compound; theory; Hill shear modulus [GPa]; Hill-averaged Young's modulus [GPa]; c11 [GPa]; c12 [GPa]; c13 [GPa]; c33 [GPa]; experimental value
wurtzite InN; PET-OMAD-S+D3(BJ) (machine-learned potential); 48.43; 130.1; 208.8; 113.4; 95.97; 220.4; "C12 = 104 GPa (298 K); InN (P63mc): C11 = 225 GPa (film, grazing-incidence inelastic x-ray scattering), C13 = 108 GPa (film, grazing-incidence inelastic x-ray scattering), C33 = 265 GPa (film, grazing-incidence inelastic x-ray scattering)"